DFT results

At the r2SCAN level, a random alloy of Nb1.5Ta1.5B4 (space group Immm) shows a volume per atom of 10 Å³ per atom. According to r2SCAN, Sr2Ir2GaGe (space group P4mm) has a volume per atom of 23 Å³ per atom. According to r2SCAN+U, a random alloy of CaV1.5Cr0.5O4 (space group P2_1/c) has a volume per atom of 10 Å³ per atom. At the r2SCAN+rVV10 level, a random alloy of CdSn0.75Ge0.25As2 (space group I-42d) shows a volume per atom of 27 Å³ per atom. At the r2SCAN level, a random alloy of Nb0.25Gd0.75B2 (space group P6/mmm) shows a volume per atom of 12 Å³ per atom. At the r2SCAN level, CaAuAl4Ge2 (space group R-3m) shows a volume per atom of 20 Å³ per atom. At the r2SCAN+rVV10 level, Na2PaBr6 (space group P4_2/mnm) shows a volume per atom of 33 Å³ per atom. According to r2SCAN+rVV10, a random alloy of Pt0.619Ir0.381S2 (space group P-3m1) has a volume per atom of 18 Å³ per atom. At the r2SCAN level, rock-salt YAs (space group Fm-3m) shows a volume per atom of 25 Å³ per atom. Experiment gives it a volume of 24.21 Å³/atom (diffraction). According to r2SCAN, a random alloy of Co0.5Fe0.5Al (space group Pm-3m) has a volume per atom of 12 Å³ per atom. At the r2SCAN+rVV10 level, TiIrSe4 (space group C2/m) shows a volume per atom of 21 Å³ per atom. At the r2SCAN level, a random alloy of Y0.754Ho0.246N (space group Fm-3m) shows a volume per atom of 15 Å³ per atom. According to r2SCAN+rVV10, Cu2RhCl6 (space group P-1) has a volume per atom of 21 Å³ per atom. According to r2SCAN+U, VWO4 (space group Cmmm) has a volume per atom of 11 Å³ per atom. According to r2SCAN+rVV10, GdNHBr (space group P63mc) has a volume per atom of 17 Å³ per atom. According to r2SCAN+rVV10, AgMo6Te6 (space group C2/m) has a volume per atom of 25 Å³ per atom. Measurements on it find a volume of 24.63 Å³/atom (diffraction).